DFT results

MS-PBEl run on MoPt (Pmma), -0.8% biaxial strain in the (010) plane finished: cell volume per atom = 14.8 Å³/atom
PBEsol run on Y5Zn (P4/mmm, #123) finished: cell volume per atom = 27.9 Å³/atom
PBEsol run on BeMgSe2 (C2, #5) finished: cell volume per atom = 21.2 Å³/atom
SOGGA run on Mg2Ge3S3Se2 (R-3m, #166) finished: cell volume per atom = 19.4 Å³/atom
PET-OMAD-S (machine-learned potential) run on ordered Sn0.25Si0.375Ge0.375 (Pm, #6) finished: cell volume per atom = 24.4 Å³/atom
PET-OMat-S (machine-learned potential) run on NbCd3 (Pm-3m) finished: cell volume per atom = 20.1 Å³/atom [experiment: volume = 18.72 Å³/atom (diffraction)]
PET-MAD-S 1.6 (machine-learned potential) run on HfTiGe2 (R-3m) finished: cell volume per atom = 18.3 Å³/atom
PBEsol run on MgCN2 (R-3m), +1% biaxial strain in the (11-20) plane finished: cell volume per atom = 11.0 Å³/atom
r2SCAN run on PdCu4In (Cmmm, #65) finished: cell volume per atom = 13.7 Å³/atom
rMS-RPBEl run on CaSWO6 (P3, #143) finished: cell volume per atom = 14.5 Å³/atom
BEEF-vdW run on MoPdSe4 (P2_1/c, #14) finished: cell volume per atom = 20.5 Å³/atom
PET-OMAD-S (machine-learned potential) run on PtCuS2 (Pmna) finished: cell volume per atom = 17.7 Å³/atom
r2SCAN run on Mg3Zn3S2Se4 (Cm, #8), under uniaxial strain of +1% in the [010] direction finished: cell volume per atom = 23.4 Å³/atom
HSE06 run on ordered NaIn0.5Al0.5Se2 (I-4, #82) finished: cell volume per atom = 28.6 Å³/atom
r2SCAN run on WCo3In2 (P4/mmm, #123) finished: cell volume per atom = 14.1 Å³/atom
PBEsol run on Rb2KInI2Br2 (P2/m, #10) finished: cell volume per atom = 41.5 Å³/atom
MACE-MPA-0+D3(BJ) (machine-learned potential) run on Ag2ZnSnS3Te (Cm) finished: cell volume per atom = 24.3 Å³/atom
HSE06 run on Fe2NiSi (Imm2, #44) finished: cell volume per atom = 11.3 Å³/atom
r2SCAN+D3(BJ) run on ordered NbZr0.5Ti0.5S2Se2 (C2/m, #12) finished: cell volume per atom = 21.4 Å³/atom
MACE-MPA-0 (machine-learned potential) run on ordered ZnGe0.5Si0.5As2 (I-4, #82) finished: cell volume per atom = 22.9 Å³/atom
mBEEF run on ScZr3 (P-6m2) finished: cell volume per atom = 23.5 Å³/atom
AM05 run on PdAuSb2 (P-3m1, #164) finished: cell volume per atom = 21.6 Å³/atom
SOGGA11 run on CdBiO2I (I4mm, #107) finished: cell volume per atom = 20.2 Å³/atom
PBEsol run on ZnInGaTe3S (P1, #1) finished: cell volume per atom = 28.8 Å³/atom